Calculated properties

formula	space group	case	lab value	theory	result
Co4Nb2O9	P-3c1	-	volume = 10.96 Å³/atom (diffraction)	revPBE	volume 11.1 Å³ per atom
Dy2O3	Ia-3	-	formation enthalpy = -1863.1 kJ/mol (298 K)	r2SCANh	energy of formation -3.92 eV per atom
L12 YPd3	Pm-3m	-	-	BEEF-vdW	net moment 0.00 μB per atom
paraelectric SbSI	-	-	a = 8.52, b = 4.1, c = 10.13 Å (diffraction, on the paper's own axes)	revPBE+D3	lattice constant a 8.305 Å; lattice constant b 4.046 Å; lattice constant c 9.915 Å
marcasite RuP2	-	geometry: r2SCAN	-	CAM-B3LYP	calculated least direct gap 4.43 eV
SmCrO3	Pnma	-	-	vdW-DF2	longitudinal speed of sound 6.42 km/s; transverse speed of sound 3.53 km/s; Debye temperature 509 K
9R-BaRuO3	No. 166	-	-	MS2	energy of formation -1.96 eV per atom
AlB2-type HfB2	No. 191	-	formation enthalpy = -80 kcal/mol (298 K)	HSE06, corrected for spin-orbit coupling	energy of formation -1.09 eV per atom
Re2P	Pnma	-	volume = 13.62 Å³/atom (diffraction)	vdW-DF2	volume 15.0 Å³ per atom
tetragonal BaMoO4	-	-	volume = 16.67 Å³/atom (298 K, diffraction)	HSE06+D3	volume 16.3 Å³ per atom
Bi2CdS4	No. 12	-	-	RPBE	energy of formation -0.39 eV per atom
layered LiCoO2	-	-	bulk modulus = 149.2 GPa	rev-vdW-DF2	bulk modulus 154 GPa
skutterudite IrAs3	-	-	-	vdW-DF3-opt2	elastic constant C33 260 GPa; elastic constant C44 80.8 GPa; elastic constant C66 80.8 GPa
β′-Ni2TiAl	-	-	-	PBE0	volume 12.5 Å³ per atom
Ca5(PO4)3F	P63/m	-	volume = 12.47 Å³/atom (diffraction)	RPBE	volume 13.5 Å³ per atom
Na2CdGe2Se6	No. 9	-	volume = 27.11 Å³/atom (296 K, diffraction)	DFT (r2SCAN)	volume 28.0 Å³ per atom
In2BP3O12	P63/m	-	volume = 12.42 Å³/atom (293 K, diffraction)	MS2	volume 12.6 Å³ per atom
hexagonal ReB2	No. 194	-	bulk modulus = 383 GPa (hexagonal ReB2 type, 295 K, resonant ultrasound spectroscopy)	DFT-PBE	bulk modulus 340 GPa
RbSc(SeO3)2	No. 186	geometry: r2SCAN	optical gap = 4.9 eV (298 K, UV-vis diffuse reflectance)	HISS	calculated least direct gap 6.78 eV
BaCu2GeS4	No. 152	-	BaCu2GeS4 (P31): volume = 21.65 Å³/atom (diffraction)	LAK	volume 22.6 Å³ per atom
rock-salt SrS	Fm-3m	-	volume = 27.27 Å³/atom (diffraction)	DFT-PBE	volume 27.8 Å³ per atom
KIn(TeO3)2	Pnma	-	volume = 16.01 Å³/atom (298 K, diffraction)	revPBE	volume 18.6 Å³ per atom
Cu3SbSe3	No. 62	-	volume = 20.70 Å³/atom (diffraction)	r2SCAN+D4	volume 20.4 Å³ per atom
PbCu2O2	C2/c	-	-	r2SCAN0	energy of formation -0.83 eV per atom